CoGaGe (space group #129), (001) surface, 10.9 Å film; r²SCAN (remark: doubtful); spin polarization near the Fermi level: 35.12 %
K2Al2As2O (space group P-1); HSE06; computed band gap: 2.71 eV
RhAgTe₄ (space group #10), Cd-for-Ag substitution, 1 in 4; r²SCAN; cell parameter a: 5.307 Å; b-axis lattice constant: 4.081 Å; cell length c: 7.576 Å; average distance from the impurity site to the 6 nearest atoms: 3.006 Å; lattice volume change on a per-atom basis: 0.746 %
Rh₈Al (space group #139), (110) surface, 5.7 Å film; PET-OMAD-S (machine-learned potential); surface energy σ: 2.43 J/m^2
BaSnF₆ (barium hexafluorostannate) (space group #225), (001) surface, 13.6 Å film; PBEsol; CBM depth below vacuum: 3.53 eV
Ca₃MnGa₃Ge₂ (space group #189); PBEsol; single-crystal elastic constant C13: 39.55 GPa; single-crystal elastic constant C33: 119.5 GPa; single-crystal elastic constant C44: 58.83 GPa; highest spin moment of any atom: 3.258 μB; Poisson's ratio (Hill): 0.203; isotropic aggregate VP: 4.992 km s⁻¹
Ag₂GeS₃ (space group #36), Sn-for-Ge substitution, 1 in 6; DD-r²SCANH+SOC; computed maximum gap around the Fermi energy: 1.726 eV; computed energy of the lowest unoccupied state relative to the highest occupied state: 1.726 eV [expt.: undoped Ag2GeS3 (Cmc21): band gap 2.04 eV (powder, UV-vis diffuse reflectance)]
PdSnTeSe₃ (space group #4); PBEsol; density: 6.553 g/cm^3; nearest-neighbor distance averaged over all atoms: 2.540 Å; cell parameter a: 6.408 Å; b-axis lattice constant: 6.076 Å; cell length c: 7.676 Å; conventional unit cell angle β: 90.26 °
MnCu₂Zn₆ (space group #12), (010) surface, 7.6 Å film; HSE12 (remark: not the ground state); vacuum work function: 4.25 eV
KB₃H₈ (potassium octahydrotriborate) (space group #63); r²SCAN (remark: doubtful); cell parameter a: 7.198 Å [expt.: a = 7.426, b = 8.081, c = 8.196 Å (298 K, diffraction, on the paper's own axes)]
La₂GeS₅ (space group #55), (100) surface, 3.9 Å film; optB88-vdW (remark: doubtful: it includes the strain energy of another functional's geometry); surface energy σ: 0.79 J/m^2
Ba₂CdAsBi (space group #36), (110) surface, 9.1 Å film; HSE06; surface energy σ: 0.60 J/m^2